We ran DFT (PBE) on a sheet of WSeTe and found that its formation energy per atom is -0.22 eV/atom.
We ran DFT (PBE) on tetragonal Hf2HF [P-4m2] (6 GPa) and found that its lattice parameter along the a axis is 3.213 Å, its calculated density is 11.53 g/cm3, its ⟨dNN⟩ is 2.018 Å and its mean distance d_avg of the 2 nearest atoms from the Hf site is 1.955 Å.
When monoclinic Ti7NiSi8 [Pm] (+2.4% (001) biaxial strain, out-of-plane dimension fixed) is calculated with DFT (PBEsol), the DOS near EF (about ±0.4 eV) is 0.628 states/eV per atom, the strain energy per atom is 16.53 meV atom⁻¹ and the average in-plane normal stress (+ tensile, − compressive) is 7.481 GPa.
We ran DFT (PBEsol) on vacancy-ordered double perovskite Rb2SnCl6 [Fm-3m] and found that its lowest q = 0 optical phonon frequency ν_opt (minus sign if imaginary) is 17.94 cm⁻¹, its ⟨ε∞⟩ is 2.963, its mean long-wavelength refractive index is 1.721 and its optical anisotropy Δn (ne − no) is 0.000. In the lab, it shows a refractive index of 1.665 (powder, at 589 nm, grain immersion in white light).
When monoclinic ordered ReS1.25Se0.75 [Pm] is calculated with optB88-vdW, the calculated bandgap energy is 0.00 eV.
When orthorhombic Ba3In2O3S3 [Imm2] is calculated with LAK, the calculated min. direct gap is 1.537 eV.
When trigonal HgTe [P3_221] (+2.25% (0001) biaxial strain, out-of-plane dimension fixed) is calculated with PBE+D3, the strain energy per atom is 8.305 meV atom⁻¹ and the average in-plane normal stress (+ tensile, − compressive) is 1.751 GPa.
When cubic Cu2O [Pn-3m] (uniaxial ε_[110] = +4.5%, ε⊥ = 0) is calculated with DFT (PBEsol) (remark: without LO-TO splitting), the highest phonon wavenumber at q = 0 (without LO–TO splitting) is 616 cm⁻¹. As measured, unstrained Cu2O (cuprite, Pn-3m) has a highest zone-centre phonon of 605 cm⁻¹ (single crystal, infrared reflectance with Kramers-Kronig transformation).